First-principles data

orthorhombic Nb$_{4}$Au (Fmmm, no. 69)
functional: HSE06
cell volume per atom: 18 A^3/atom

tetragonal LaZr$_{2}$Zn (P4/mmm, no. 123)
functional: r²SCAN+D3(BJ)-ATM
cell volume per atom: 23 A^3/atom

rhombohedral Ba$_{4}$N$_{2}$HI (R-3m, no. 166), +2.25% uniaxial strain along [0001]
functional: PBEsol
cell volume per atom: 27 A^3/atom

orthorhombic BaCaAg$_{4}$Sn$_{4}$ (Cmmm, no. 65)
functional: HSE06
cell volume per atom: 26 A^3/atom

tetragonal MgCd$_{2}$HgTe$_{4}$ (P-42m, no. 111), at 2 GPa
functional: LDA
cell volume per atom: 32 A^3/atom

rocksaline MgMoN$_{2}$, at 6 GPa
functional: r²SCAN
cell volume per atom: 9 A^3/atom
observed: MgMoN2 (P63/mmc) at ambient pressure: volume 9.68 Å³/atom (298 K, diffraction)

hexagonal LuCuCd (P6$_{3}$/mmc, no. 194)
functional: HISS
cell volume per atom: 21 A^3/atom

orthorhombic Ca$_{2}$Ga$_{3}$ (Immm, no. 71)
functional: PBEsol
cell volume per atom: 22 A^3/atom

cubic Pd$_{7}$Sb (Fm-3m, no. 225)
functional: SOGGA
cell volume per atom: 15 A^3/atom

monoclinic SnSi$_{4}$Ge$_{2}$C (Cm, no. 8)
functional: LDA
cell volume per atom: 19 A^3/atom

orthorhombic CuAu$_{5}$ (Cmmm, no. 65)
functional: r²SCAN
cell volume per atom: 17 A^3/atom

hexagonal ScInTe$_{2}$ (P6$_{3}$/mmc, no. 194)
functional: HSE03
cell volume per atom: 31 A^3/atom

cubic SrPdF$_{6}$ (Fm-3m, no. 225)
functional: HSE06
cell volume per atom: 20 A^3/atom

tetragonal B$_{3}$N$_{2}$P (I-4m2, no. 119), +3% uniaxial strain along [100]
functional: AM05
cell volume per atom: 8 A^3/atom

NbWRu6Si4 (I4/mmm), at 2 GPa
functional: PBEsol
cell volume per atom: 13 A^3/atom

cubic AuAl (P2$_{1}$3, no. 198)
functional: PBEsol
cell volume per atom: 16 A^3/atom

rhombohedral Pb$_{2}$SnBr$_{6}$ (R-3m, no. 166)
functional: rVV10
cell volume per atom: 35 A^3/atom

trigonal Sn$_{2}$O (P-3m1, no. 164)
functional: PBEsol
cell volume per atom: 19 A^3/atom

monoclinic Te$_{3}$SeO$_{8}$ (C2, no. 5), at 2 GPa
functional: PET-MAD-S 1.6 (machine-learned potential)
cell volume per atom: 14 A^3/atom
observed: Te3SeO8 (P-1) at ambient pressure: volume 14.64 Å³/atom (diffraction)

r-BN (R3m, no. 160)
functional: rev-vdW-DF2
cell volume per atom: 9 A^3/atom
observed: BN (F-43m): volume 5.91 Å³/atom (diffraction)

hexagonal Ti$_{3}$CuN (P6$_{3}$/mmc, no. 194)
functional: MS2
cell volume per atom: 13 A^3/atom

Zr4PdPt3Ge4 (P-43m)
functional: AM05
cell volume per atom: 19 A^3/atom

cubic Pt$_{3}$Al (Pm-3m, no. 221), -1.5% uniaxial strain along [111]
functional: r²SCAN
cell volume per atom: 15 A^3/atom

triclinic AgSnF$_{6}$ (P-1, no. 2), +1.5% biaxial strain in the (001) plane
functional: PBEsol
remark: doubtful: two programs disagree under PBEsol
cell volume per atom: 16 A^3/atom
observed: unstrained AgSnF6 (P-1): volume 14.73 Å³/atom (diffraction)